First-principles data

harmonic phonons (r2SCAN, with PBEsol+U's Born charges) run on triclinic CuWO4 finished: zero-point energy (r2SCAN) = 71.3 meV atom⁻¹, highest phonon frequency calculated with r2SCAN = 939 cm^-1, r2SCAN minimum phonon frequency ω_min over cell-doubling modes (< 0 if imaginary) = 59 cm^-1, high-to-low edge ratio of the lowest-lying vibrational band gap at the r2SCAN level (1 if no gap opens) = 1.02, r2SCAN harmonic volumetric specific heat at 298 K = 2.75 MJ/(m³·K)
r2SCAN+rVV10 run on Ga2Si4O11 (P-1, No. 2) finished: mass density = 3.13 g/cm^3, signed distance to the hull of all other phases (positive above) = 83 meV atom⁻¹, crystal binding energy relative to isolated atoms = 6.04 eV atom⁻¹
the Hubbard-I limit (on PBEsol, with multiplets scaled to measurement) run on Pr3AsSe2 (Immm, No. 71) finished: valency of the f-element ion within the Hubbard-I approximation = 3, VB → f electron transfer energy in the Hubbard-I limit = 2.0 eV
r2SCAN, harmonic run on silver zirconium telluride Ag3ZrTe4 (P-43m, No. 215) finished: lowest zone-center optical phonon frequency from r2SCAN (imaginary modes shown as negative) = 35 cm^-1, largest vibrational wavenumber at the Brillouin-zone centre (r2SCAN, LO shift omitted) = 218 cm^-1, r2SCAN minimum phonon frequency ω_min over cell-doubling modes (< 0 if imaginary) = 17 cm^-1, frequency of the most unstable phonon mode from r2SCAN (negative, or 0 if all modes are stable) = 0 cm^-1, highest phonon frequency calculated with r2SCAN = 218 cm^-1, average phonon frequency ⟨ω⟩ calculated with r2SCAN = 103 cm^-1